First-principles data

B12OPrRb (Imm2, No. 44), NM calculation
functional: r²SCAN
volume: 11 Å³ per atom

BaIn2O4 (P2_1/c, No. 14)
functional: r²SCAN
volume: 15 Å³ per atom
experiment: volume = 14.68 Å³/atom (diffraction)